First-principles data

SrLaMnO4 (space group I4mm) was studied in r2SCAN+U (remark: metallic, and in good metals electrons carry most of the heat), where its ratio of bulk modulus to shear modulus equals 2.11, its longitudinal acoustic velocity equals 6.30 km/s, its transverse sound velocity equals 3.40 km/s, its mean acoustic wave velocity equals 3.79 km/s, its Debye temperature equals 474 K and its minimum lattice thermal conductivity equals 1.3 W m-1 K-1. Sc2Mg3 (space group R-3m) was studied in r²SCAN, where its imaginary part of the dielectric constant due to interband transitions at 3 eV equals 7.4 and its imaginary part of the dielectric constant due to interband transitions at 5 eV equals 4.0. ordered Cs0.5K0.5TlCl2 (space group P2/m) was studied in HSE06, where its computed energy gap equals 4.13 eV. Na3Pa3UN8 (space group R-3m) was studied in r²SCAN, where its average Bader charge of Na equals 0.85 e, its average Bader charge of Pa equals 2.54 e, its average Bader charge of U equals 2.45 e and its average Bader charge of N equals -1.58 e. CsLuNiSe3 (space group P21/m) was studied in r2SCAN+rVV10, where its principal component of the electric field gradient at the cesium site equals -7.87 ×10²¹ V/m², its electric field gradient asymmetry η at the cesium nucleus equals 0.54, its Cs quadrupolar coupling magnitude equals 0.652 MHz, its highest zero-field quadrupole resonance frequency of the Cs nuclei equals 0.136 MHz, its principal component of the electric field gradient at the lutetium site equals 5.79 ×10²¹ V/m² and its electric field gradient asymmetry η at the lutetium nucleus equals 0.23. Within r2SCAN+U, Co3V2O8 (space group Cmc21) is found to have a band gap pressure coefficient of -28.2 meV/GPa, a computed ∂E_g/∂(ln V) of 3.70 eV, a computed volume deformation potential of the minimum direct band gap of 2.99 eV, a log-log slope of magnetic moment versus volume of -0.01 and an inverse volume compressibility of 131 GPa. In the lab, Co3V2O8 (Cmce) shows a bulk modulus of 122 GPa (powder, high-pressure X-ray diffraction to 9.3 GPa). Ca3AgZn8 (space group R3m) was studied in r²SCAN, where its average Bader charge of Ca equals 1.30 e, its average Bader charge of Ag equals -0.41 e and its average Bader charge of Zn equals -0.44 e. HgAsP (space group P1) was studied in r²SCAN, where its P 3p electron count per atom (filled states) equals 3.5 and its mean energy of the filled phosphorus 3p states measured from the valence band edge equals -3.69 eV. Sc2CSe (space group P63/mmc) was studied in r²SCAN, where its NN Sc–C separation equals 2.36 Å and its NN Sc–Se separation equals 2.75 Å. Within r2SCAN+rVV10, Pu2Br4F (space group R-3m) is found to have a density of states at the Fermi level with spin-orbit coupling of 1.25 per eV per atom. Pd2AsTe (space group P-6m2) was studied in r²SCAN, where its resistivity–mean free path product along the worst axis equals 11.6 ×10⁻¹⁶ Ω m². C18H20N2 (space group P21/c) was studied in r2SCAN+rVV10, where its electron eff. mass (4° off the (100) normal) equals 1.4 m_e, its electron mass 4° off the c-axis equals 9.6 m_e and its electron effective mass along b equals 14 m_e. Within r²SCAN, ScRh6Si4 (space group P-6m2) is found to have a cell volume per atom of 14.1 Å^3/atom. RbTeSe (space group C2) was studied in r2SCAN+rVV10 shifted to the HSE06 gap, where its refractive index n (λ → ∞) equals 2.61, its clamped-ion dielectric permittivity ε(∞) equals 6.80, its n(589 nm) equals 3.14, its birefringence in the long-wavelength limit equals 0.431, its optical anisotropy Δn (589 nm) equals 0.998 and its energy at which direct absorption first reaches 1 per micrometre equals 1.30 eV. Li4Ni3Mn(PO4)4 (space group Pm) was studied in r2SCAN+U shifted to the HSE06 gap, where its refractive index n (λ → ∞) equals 1.70, its clamped-ion dielectric permittivity ε(∞) equals 2.90, its n(589 nm) equals 1.72, its birefringence in the long-wavelength limit equals 0.017, its optical anisotropy Δn (589 nm) equals 0.017 and its Abbe no. equals 57. RbCe2S6 (space group Immm) was studied in r2SCAN+rVV10, where its Ce magnetic moment equals 0.54 μ_B. CoCrO4 (space group I41md) was studied in r2SCAN+U, where its lightness (L*) equals 51, its colour parameter a* equals -2, its CIE b* equals -11 and its colour coordinate C* (CIELAB) equals 11. Within r2SCAN+U, SrLa7Mn8O24 (space group Pm-3m) is found to have a NN Mn–O separation of 1.95 Å, a NN La–O separation of 2.70 Å and a NN Sr–O separation of 2.81 Å. FeWO3F2 (space group Cmcm) was studied in r2SCAN+U, where its cell volume per atom equals 13.0 Å^3/atom. Rb2CdCr2O8·2H2O (space group P-1) was studied in r2SCAN with spin–orbit coupling, where its VB spin splitting equals 0.00 meV, its valence-band spin-splitting coefficient α equals 0.00 eV Å, its conduction-band spin splitting equals 0.00 meV and its conduction-band spin-splitting constant α equals 0.00 eV Å. Ca6Au3Ge5 (space group Cm) was studied in r²SCAN (remark: metallic, and in good metals electrons carry most of the heat), where its ratio of bulk modulus to shear modulus equals 1.70, its longitudinal acoustic velocity equals 4.19 km/s, its transverse sound velocity equals 2.41 km/s, its mean acoustic wave velocity equals 2.68 km/s, its Debye temperature equals 278 K and its minimum lattice thermal conductivity equals 0.61 W m-1 K-1. Within r2SCAN+rVV10 shifted to the HSE06 gap, C11H14O3 (space group P1) is found to have a refractive index n (λ → ∞) of 1.64, a clamped-ion dielectric permittivity ε(∞) of 2.70, a n(589 nm) of 1.66, a birefringence in the long-wavelength limit of 0.069, an optical anisotropy Δn (589 nm) of 0.078 and an Abbe no. of 52. Within HSE06, BiInWO6 (space group P-31c) is found to have a computed direct gap E_g^dir of 2.65 eV, a computed band gap with SOC of 2.25 eV and a computed SOC-corrected minimum direct gap of 2.53 eV. Within HSE06, RbBiCl14 (space group P1) is found to have a computed direct gap E_g^dir of 3.72 eV, a computed band gap with SOC of 3.66 eV and a computed SOC-corrected minimum direct gap of 3.66 eV.